Computed values

GFN1-xTB (tight binding) predicts that wurtzite InN ((10-10) plane strained biaxially by -4.5%, remaining dimensions unchanged) has a ΔE vs. the undeformed cell of 43.43 meV atom⁻¹ and an average in-plane normal stress (+ tensile, − compressive) of -9.822 GPa.

MACE-MPA-0 (machine-learned potential) predicts that Zr3Ag [#221] ((001) biaxial strain, ε = -1%) has a frequency of the lowest Γ-point optical mode (negative values denote imaginary frequencies) of 97.45 1/cm.

DFT (PBEsol) predicts that Sn2TiZrO6 [P4/mmm] has a cell volume per atom of 12.9 Å^3/atom.

r2SCAN meta-GGA predicts that RbScHf2O6 [#38] (P = 2.5 GPa) has a longest Hf bond length in the first coordination shell of 2.153 Å and a ΔV/V of -1.619 %.

DFT (PBEsol) gives RbLiTa2O6 [Fm-3m] (at 7.5 GPa) a calculated direct gap Eg,dir of 2.198 eV.

PET-OMat-S (machine-learned potential) predicts that AgInSn2 [P-6m2] (-2% uniaxial strain along [11-20]) has a ΔE vs. the undeformed cell of -0.334 meV atom⁻¹ and an applied uniaxial stress (σ > 0 for tension) of 0.241 GPa.

DFT (PBEsol) gives WMoS4 [#187] a calculated direct gap Eg,dir of 1.561 eV. Measurements on Mo0.5W0.5S2 (alloy, 2H, P63/mmc) find a smallest direct gap of 1.94 eV (80 K, reflectance spectroscopy).

DFT (PBE) gives BaSr2P2O8 [#166] ((0001) biaxial strain, ε = +4.5%) a directional harmonic mean hole mass ⟨1/mh*⟩⁻¹ of 2.250 mₑ, a ΔE vs. the undeformed cell of 22.19 meV atom⁻¹ and an average in-plane normal stress (+ tensile, − compressive) of 5.524 GPa.

DFT (PBE) gives Fe7Sn4 [#187] a net magnetization of 1.40 μ_B/atom.

DFT (PBEsol) predicts that MgZn3O4 [#38] ([100] axis strained uniaxially by -1%) has a directional harmonic mean hole mass ⟨1/mh*⟩⁻¹ of 0.605 mₑ, a ΔE vs. the undeformed cell of 0.469 meV atom⁻¹ and an applied uniaxial stress (σ > 0 for tension) of -1.210 GPa.

DFT (PBE) predicts that TaN [#194] has a heat of formation of -0.94 eV per atom. When TaN (phase not stated) is measured, the formation enthalpy is -58.2 kcal/mol, or -1.26 eV/atom (298 K).

DFT (PBEsol) predicts that ZnCdHgSe3 [#156] has a bulk modulus of 54 GPa.